Calculated properties

OsTcNb$_{2}$ (Fm-3m) was studied in revTPSS, where its density equals 12.48 g/cm³ and its states at Fermi level equals 0.75 per eV per atom.

B1 ZnO was studied in r2SCAN, where its bulk modulus equals 193 GPa. As measured, ZnO (Fm-3m) has a bulk modulus of 191 GPa (powder, 300 K, X-ray P-V-T Birch-Murnaghan fit).

ZnV$_{3}$ (Cmmm) was studied in r2SCAN, where its energy of formation equals -0.04 eV/atom.

Within r2SCAN, MnOs (P-6m2) is found to have a lead of the lowest order, collinear or not, over parallel spins of 283 meV per magnetic atom.

MgZnTi2O6 (R3) was studied in r2SCAN, where its bulk modulus equals 186 GPa.

Within LDA, the A15 IrMo$_{3}$ (211) surface is found to have a surface energy of 3.26 J/m2.

Bi$_{2}$InAu$_{3}$ (Cmcm) was studied in r2SCAN, where its energy of formation equals -0.11 eV/atom.

V$_{3}$KO$_{7}$ (Pmmn) was studied in r2SCAN+U, where its calculated band gap equals 0.94 eV.

Within r2SCAN, Heusler AlFeNi$_{2}$ is found to have a largest atomic moment of 3.09 μB, a magnetisation of 0.94 T, a size of the spin polarisation at Fermi level of 63 % and a lead of parallel spins over the best other order of 16 meV per magnetic atom.

Within r2SCAN, Ta3GaN (Cmcm) is found to have a net moment of 0.00 μB/atom.

Within r2SCAN, olivine-type ScLiSiO$_{4}$ is found to have a density of 3.20 g/cm³, an energy above competing phases of -14 meV/atom and a cohesive energy of 6.32 eV/atom.

Mg$_{3}$K$_{2}$H$_{8}$ (C2/m) was studied in r2SCAN, where its mass that the first step gives off as H2 equals 1.27 %.